DFT results

Formula & Space group & Case & Functional & Remark & Result & observed \\
\hline
CaGe & Cmcm & +3% biaxial strain in the (001) plane, other dimensions held & DFT (r2SCAN) & doubtful & mean Fermi velocity 3.916 10⁵ m/s & - \\
Pb$_{2}$Mg$_{2}$S$_{3}$Se & Pmm2 & - & hybrid DFT (HSE06) & - & calculated band gap 1.4 eV & - \\
Al$_{3}$BP$_{3}$As & Pmm2 & -0.5% biaxial strain in the (001) plane & PET-OMat-S (machine-learned potential) & - & energy relative to the unstrained cell 0.450 meV/atom; mean in-plane stress, positive in tension -0.769 GPa & - \\
MgZr$_{3}$ & I4/mmm & - & EAM (force field) & - & lowest optical phonon at the zone centre (negative if imaginary) 132.4 cm⁻¹ & - \\
calcium zirconium oxide & R3c & - & DFT (r2SCAN) & - & hole mass (harmonic mean over directions) 2.257 m_e & - \\
VNiSi & Imma & on the lattice of NbNiSi & HISS & - & calculated band gap 0.0 eV & - \\
Hf$_{5}$Au & Cmmm & - & DFT-PBEsol & without LO-TO splitting & highest zone-center phonon frequency 150 cm⁻¹ & - \\
W2IrNi & P4/mmm & - & DFT-PBEsol & - & elastic constant C13 236.8 GPa; elastic constant C33 503.2 GPa; elastic constant C44 197.8 GPa; Drude plasma energy (mean over directions) 5.870 eV; Drude plasma energy (in the basal plane) 6.390 eV; Drude plasma energy (along c) 4.657 eV & - \\
Cd2Zn6S5Se3 & P3m1 & - & optB88-vdW & - & hole mass (harmonic mean over directions) 0.409 m_e & - \\
Mg$_{2}$HgZnSe$_{4}$ & P3m1 & on the lattice of Mg2HgZnS4 & DFT (r2SCAN) & - & calculated band gap 1.4 eV & - \\
Lu$_{2}$SnN & R$\bar{3}$m & - & hybrid DFT (HSE06) & - & calculated band gap 0.0 eV & - \\
Bi$_{2}$Sb$_{4}$O$_{8}$S & P$\bar{1}$ & - & AM05 & doubtful: it includes the strain energy of another functional's geometry & energy of mixing from Bi6O8S and Sb6O8S in the R-3 structure -3.970 meV/atom & - \\
HfTaTi2N4 & Cmmm & - & DFT (r2SCAN) & - & calculated band gap 0.0 eV & - \\
CuHg$_{2}$AlS$_{4}$ & I$\bar{4}$ & - & DFT (r2SCAN) & - & elastic constant C33 86.13 GPa; elastic constant C44 33.35 GPa; Poisson's ratio (Hill average) 0.349; longitudinal speed of sound in a polycrystal 4.181 km/s; transverse speed of sound in a polycrystal 2.015 km/s; elastic Debye temperature 241.2 K & - \\
GaAl3N4 & P-4m2 & -3.6% biaxial strain in the (001) plane, other dimensions held & sX-LDA & - & calculated smallest direct gap 4.466 eV & GaAl3N4 (alloy, P63mc): band gap 5.2 eV (film, doped, 295 K, photoluminescence) \\
Ag3Cl2At & Imm2 & - & hybrid DFT (HSE06) & - & calculated smallest direct gap 1.989 eV & - \\
WZ aluminum arsenide & - & - & PET-OMat-S (machine-learned potential) & - & volume 24 Å³ per atom & AlAs (F-43m): volume 22.67 Å³/atom (diffraction) \\
KLaTi$_{2}$O$_{6}$ & Imm2 & - & r2SCAN+D3(BJ) & without LO-TO splitting & highest zone-center phonon frequency 829 cm⁻¹ & - \\
ZrMo$_{2}$SiC$_{4}$ & P3m1 & +0.5% biaxial strain in the (10-10) plane & DFT (LDA) & - & density of states within about 0.2 eV of the Fermi level 0.345 states/eV per atom & - \\
CsRbSrCaAs$_{2}$ & Pmm2 & - & SevenNet-l3i5 (machine-learned potential) & - & volume 40 Å³ per atom & - \\
RuCo3Ni2 & P3m1 & - & DFT (r2SCAN) & - & lattice constant a 2.537 Å; lattice constant c 12.18 Å; density 9.668 g/cm³; mean distance to the nearest neighbour 2.462 Å & - \\
Zn$_{4}$AlGa$_{3}$P$_{4}$O$_{4}$ & P1 & - & DFT-PBEsol & - & volume 15 Å³ per atom & - \\
BaPtCuZn & R3m & - & SevenNet-l3i5 (machine-learned potential) & without LO-TO splitting & highest zone-center phonon frequency 207 cm⁻¹ & - \\
VNi$_{5}$ & Cmmm & - & DFT-PBEsol & - & lattice constant a 3.490 Å; lattice constant b 10.39 Å; lattice constant c 3.516 Å; density 8.974 g/cm³; mean distance to the nearest neighbour 2.442 Å & - \\
Co$_{4}$Pt$_{2}$Ni$_{2}$Al$_{3}$Si & Fmm2 & - & DFT (r2SCAN) & doubtful: the cell isn't fully relaxed & density of states within about 0.4 eV of the Fermi level 0.635 states/eV per atom; spin polarisation near the Fermi level -42.60 %; largest spin moment on one atom 1.544 μB & - \\
Ti$_{3}$Ge & Pm$\bar{3}$m & - & r2SCAN+rVV10 & - & volume 16 Å³ per atom & - \\
TaNb$_{2}$Pt$_{3}$ & P4/mmm & - & SG4 & - & lowest optical phonon at the zone centre (negative if imaginary) 74.94 cm⁻¹ & - \\
CuHg$_{2}$AlTe$_{4}$ & Cm & - & HISS & - & calculated smallest direct gap 1.138 eV; hole mass (harmonic mean over directions) 0.239 m_e & - \\
cesium lead trichloride & R$\bar{3}$c & - & DFT (r2SCAN) & without LO-TO splitting & highest zone-center phonon frequency 253 cm⁻¹ & - \\
Ti$_{6}$PdAs$_{2}$ & P$\bar{6}$2m & - & DFT-PBEsol & without LO-TO splitting & highest zone-center phonon frequency 308 cm⁻¹ & - \\
zircon-type hafnium orthosilicate & - & at 10 GPa & PET-OMAD-S (machine-learned potential) & - & mean lattice thermal conductivity at 300 K 22.79 W/(m K); lattice thermal conductivity across the c axis at 300 K 22.44 W/(m K); lattice thermal conductivity along the c axis at 300 K 23.50 W/(m K); mean lattice thermal conductivity at 300 K with a single isotope of each element 22.98 W/(m K) & HfSiO4 (I41/amd) at ambient pressure: thermal conductivity 13.3 W/(m K) (polycrystal, 97.6% dense, 303 K, laser flash and hot disk) \\
Zn$_{4}$SSe$_{2}$Te & Cm & - & DFT-PBEsol & - & hole mass (harmonic mean over directions) 0.240 m_e; shear modulus (Hill average) 28.64 GPa; Young's modulus (Hill average) 74.67 GPa; Poisson's ratio (Hill average) 0.304; longitudinal speed of sound in a polycrystal 4.389 km/s; transverse speed of sound in a polycrystal 2.330 km/s & - \\